Task: estimate the r2SCAN+SOC result for Cu substituting for Pt in Zr$_2$PtSi$_2$ (#127) (1 of 6 replaced).
Answer: substitution energy 1.96 eV

Task: estimate the DFT-HSE06 result for the (1 0 0) surface of SrMgGe (#62) (3.9 Å thin film) (remark: doubtful: it includes the strain energy of another functional's geometry).
Answer: surface energy σ 0.91 J/m2

Task: estimate the DFT-r2SCAN result for Mn5Si3-type Y$_5$Si$_3$.
Answer: cell length a 8.455 angstrom and cell length c 6.400 angstrom
Experimentally, Y5Si3 (P63/mcm) has a = 8.403, c = 6.303 Å.

Q: What does HSEsol give for yavapaiite-type SrGeP$_2$O$_8$ (#12)?
A: The computed largest spacing between adjacent energy levels near the Fermi level is 6.638 eV and the computed HOMO-LUMO energy gap ΔE$_{HL}$ is 6.638 eV.

Q: What does rVV10 give for a sheet of MnS2 (R-3m) (1 layer)?
A: The cleavage energy is 0.31 J/m2.

Task: estimate the revPBE0 result for Ga$_3$Al$_2$N$_2$P$_3$ (#119).
Answer: computed band-gap energy 1.45 eV

Q: What does mBEEF give for AlGa$_4$P$_2$As$_3$ (#8) (remark: doubtful: it includes the strain energy of another functional's geometry)?
A: The mixing energy relative to Al$_5$P$_2$As$_3$ and Ga$_5$P$_2$As$_3$ in the Imm2 structure is -3.105 meV/atom.

Q: What does DFT-r2SCAN give for a neutral Pt-site vacancy in MnFe$_2$PtNi$_2$ (#47) (calculated in a cell of 36 atoms)?
A: The average outward breathing displacement of the defect's nearest neighbours is -0.050 angstrom and the max. displacement of host atoms is 0.063 angstrom.

Q: What does DFT-PBEsol give for a neutral Pd-site vacancy in RbKPdBr$_4$ (#47) (calculated in a cell of 28 atoms)?
A: The cell spin magnetic moment is 2 μ_B and the largest atomic spin magnetic moment is 0.410 μ_B.

Task: estimate the r2SCAN+SOC result for the (11-20) surface of Sc4GaAlN2 (P-6m2) (4.8 Å film).
Answer: DOS near E$_F$ (about ±0.2 eV) 0.638 states/eV per atom

Task: estimate the DFT-r2SCAN result for the (1 1 0) surface of ScAuAgGa (#216) (6.9 Å thin film) (remark: doubtful: the cells may differ in a second way, such as a distortion that only some of them made, so their differences needn't come from the stated change).
Answer: surface energy σ 1.09 J/m2

Q: What does DFT-r2SCAN give for the (001) surface of Pd3AuSn (C2/c) (9.2 Å film)?
A: The DOS near E$_F$ (about ±0.2 eV) is 0.450 states/eV per atom.

Q: What does MACE-MPA-0 (machine-learned potential) give for HgSn$_3$SbAs (#11)?
A: The formation energy is 0.01 eV per atom.

Task: estimate the DFT-HSE06 result for the (1 0 0) surface of CsK$_2$OsO$_4$ (#119) (9.6 Å thin film).
Answer: computed band-gap energy 0.62 eV

Q: What does HSE12s+SOC give for the (0001) surface of RuPt$_2$Al$_4$ (#166) (13.7 Å thin film)?
A: The work function is 4.79 eV.

Q: What does DFT-HSE06 give for Sb substituting for Sn (site 1 of 3) in LaV$_6$Sn$_6$ (#191) (1 of 18 replaced)?
A: The DOS near E$_F$ (about ±0.4 eV) is 0.378 states/eV per atom.

Q: What does DFT-HSE06 give for Si substituting for Ga in AuGa$_2$Se$_4$ (#111) (1 of 8 replaced)?
A: The substitution energy is 0.03 eV.

Task: estimate the r2SCAN+D3(BJ)-ATM result for Cd substituting for Mg in Mg$_2$Y$_3$Al (#164) (1 of 12 replaced).
Answer: substitution energy -0.57 eV

Task: estimate the MACE-MPA-0 (machine-learned potential) result for ScNi$_8$P$_2$ (#12).
Answer: V/N 11.9 A^3/atom

Q: What does SevenNet-l3i5 (machine-learned potential) give for ScFe$_2$SiC (#63)?
A: The compression modulus is 163 GPa.

Q: What does r2SCAN+SOC give for the (10-10) surface of Mg$_4$Rh$_2$PtAu (#166) (6.4 Å thin film) (remark: doubtful: it includes the strain energy of another functional's geometry)?
A: The surface energy σ is 1.73 J/m2.

Task: estimate the WC result for RbKAuBr$_4$ (#47).
Answer: V/N 35.3 A^3/atom

Q: What does DFT-PBEsol give for Cl substituting for F (site 1 of 3) in a sheet of In$_3$SeF$_7$ (1 of 21 replaced)?
A: The substitution energy is 1.39 eV.

Task: estimate the PBEsol+D3 result for Ag substituting for Sn in 4H-tin disulfide (1 of 8 replaced) (remark: doubtful: it includes the strain energy of another functional's geometry).
Answer: substitution energy 2.69 eV